Calculated properties

DFT-PBEsol run on TiVSi₄ (Amm2) finished: N(E) within ~0.2 eV of E_F = 0.535 states/eV per atom
DFT-PBE run on W₃Mn₃Pt₂ (P6̄m2), (112̄0)-plane biaxial strain: +1.5% finished: N(E) within ~0.2 eV of E_F = 0.958 states/eV per atom, energy difference ΔE with respect to the unstrained lattice = 8.939 meV atom⁻¹, ⟨σ_∥⟩ (tension positive) = 6.565 GPa
GW (G0W0 from PBE) run on AlN (F-43m) finished: theoretical minimum direct band gap = 5.600 eV [experiment: AlN (F-43m): smallest direct gap = 5.93 eV (film, spectroscopic ellipsometry)]
rVV10 run on Cu (copper) finished: elastic stiffness c44 = 75.17 GPa, Poisson's ratio from the Hill-averaged bulk and shear moduli = 0.343, longitudinal sound velocity v_l (polycrystalline) = 4.821 km/s, transverse sound velocity v_t of the polycrystalline aggregate = 2.358 km/s, θ_D from the mean sound velocity = 342.7 K [experiment: C44 = 75 GPa (from elastic measurements), Poisson's ratio = 0.33 (fcc, polycrystal), longitudinal speed of sound = 4760 m/s (fcc), transverse speed of sound = 2.325 km/s (polycrystal, 295 K), Debye temperature = 320 K (approximate, rounded value)]
PET-OMat-S (machine-learned potential) run on TaNbCN (P3m1), uniaxial strain ∥ [0001]: +2.4%, transverse dimensions constant finished: energy difference ΔE with respect to the unstrained lattice = 13.63 meV atom⁻¹, σ_uniaxial (tensile > 0) = 15.43 GPa
DFT (LDA) run on CoAuAl₃ (P3m1), [0001] axis strained uniaxially by -2% finished: unit cell dimension a = 4.112 angstrom, unit-cell edge length c = 4.974 angstrom, volumetric mass density = 7.680 g/cm3, mean NN distance = 2.420 angstrom, minimum distance from Au to its nearest neighbors = 2.467 angstrom, largest Au–ligand distance in the first coordination shell = 2.828 angstrom
DFT (LDA) run on CdSe (Cmcm) finished: theoretical band gap = 0.00 eV [experiment: CdSe (hexagonal, P63mc): band gap = 1.74 eV]
PET-MAD-S 1.6+D3(BJ) (machine-learned potential) run on ScInN2 (R-3m) finished: elastic stiffness c44 = 95.41 GPa
DFT-PBE run on IrNi (R3̄m) finished: cell volume per atom = 12.9 Å³/atom
PBE+U run on K₄CuFeF₈ (P4/mmm) finished: maximum local spin moment = 3.820 μ_B
DFT-r2SCAN run on HfTi5C3N3 (Cm), +3.6% biaxial strain in the (100) plane finished: unit cell dimension a = 13.22 angstrom, unit-cell parameter b = 3.175 angstrom, unit-cell edge length c = 6.364 angstrom, volumetric mass density = 6.349 g/cm3, mean NN distance = 2.110 angstrom, minimum distance from N to its nearest neighbors = 2.077 angstrom
DFT-PBEsol run on MgPbO₃ (R3c) finished: average electron effective mass = 0.27 mₑ
DFT (LDA) run on AlSb (aluminium antimonide), +3% (001) biaxial strain, out-of-plane dimension fixed finished: mean NN distance = 2.707 angstrom, minimum distance from Al to its nearest neighbors = 2.707 angstrom, largest Al–ligand distance in the first coordination shell = 2.707 angstrom
DFT (LDA) run on PdSn (P6₃/mmc) finished: N(E) within ~0.2 eV of E_F = 0.498 states/eV per atom, Fermi-surface average of v_F = 7.650 10⁵ m/s
DFT-PBE run on TaSiCSn (Pmm2) finished: E_f = 0.54 eV atom⁻¹
revPBE+U run on LuRh₃C (Pm3̄m) finished: cell volume per atom = 14.4 Å³/atom
DFT-PBEsol run on Ag₃Zn₃CdSn (Pmm2) finished: E_f = 0.03 eV atom⁻¹
DFT-PBEsol run on ThY (Pm3̄m) (remark: doubtful: the cell is unstable against strain in DFT) finished: elastic stiffness c11 = 34.24 GPa, elastic stiffness c12 = 61.55 GPa, elastic stiffness c44 = 42.78 GPa
SevenNet-0 (machine-learned potential) run on Ba2OTe (P3m1) finished: lowest zone-center optical phonon frequency (negative if imaginary) = 30.87 cm^-1
revTPSS run on Fe₃Co (Imm2) (remark: doubtful) finished: N(E) within ~0.2 eV of E_F = 1.396 states/eV per atom, Fermi-surface average of v_F = 2.724 10⁵ m/s
DFT-PBEsol run on BaPbSn2O6 (Pmm2), +2% biaxial strain in the (100) plane, other dimensions held finished: theoretical band gap = 0.19 eV
optB88-vdW run on h-boron nitride (P6₃/mmc), (0001)-plane biaxial strain: +1% (remark: doubtful) finished: hole effective mass (harmonic mean over directions) = 0.961 mₑ
DFT-PBEsol run on LaYAl₂O₆ (Imm2) finished: cell volume per atom = 10.5 Å³/atom
r²SCAN+rVV10 run on Zr₃NbMo₂N₆ (Cm) finished: N(E) within ~0.4 eV of E_F = 0.232 states/eV per atom